DFT results

L12 CrPd3 in Pm-3m by DFT-PBEsol (remark: not the ground state; without LO-TO splitting) => highest zone-center phonon 231 cm⁻¹
CoO2Pd delafossite, biaxially strained by -1.2% in the (0001) plane by PET-MAD-S 1.6 (machine-learned potential) (remark: without LO-TO splitting) => highest zone-center phonon 704 cm⁻¹; vs observed: unstrained CoO2Pd (delafossite, R-3m): highest zone-centre phonon = 730 cm⁻¹ (single crystal)
O8ScV2Y in I-4, biaxially strained by -1.5% in the (001) plane by DFT-PBEsol (remark: without LO-TO splitting) => highest zone-center phonon 840 cm⁻¹
PtAu2Zn in P4/mmm by DFT-HSE06 (remark: without LO-TO splitting) => highest zone-center phonon 169 cm⁻¹
chalcopyrite P2SnZn, uniaxial [110] strain of +3% by DFT-r2SCAN (remark: without LO-TO splitting) => highest zone-center phonon 350 cm⁻¹
WMoRh6 in P-6m2 by MACE-MPA-0 (machine-learned potential) (remark: without LO-TO splitting) => highest zone-center phonon 227 cm⁻¹
Mo5Sc in C2/m, under an applied pressure of 3 GPa by MACE-MPA-0 (machine-learned potential) (remark: without LO-TO splitting) => highest zone-center phonon 277 cm⁻¹
CsMgSb3Zn3 in Pmm2, lattice fixed to that of CsMgZn3As3 by DFT-PBEsol (remark: without LO-TO splitting) => highest zone-center phonon 298 cm⁻¹
CsKSe in P42/mmc, lattice fixed to that of CsRbSe by DFT-r2SCAN (remark: without LO-TO splitting) => highest zone-center phonon 110 cm⁻¹
CSe2V2 in R-3m, lattice fixed to that of Nb2CSe2 by rVV10 (remark: without LO-TO splitting) => highest zone-center phonon 467 cm⁻¹
Co2IrNb in P4/mmm by HSEsol (remark: without LO-TO splitting) => highest zone-center phonon 270 cm⁻¹
CsLuTe2 in R-3m by DFT-PBEsol (remark: without LO-TO splitting) => highest zone-center phonon 142 cm⁻¹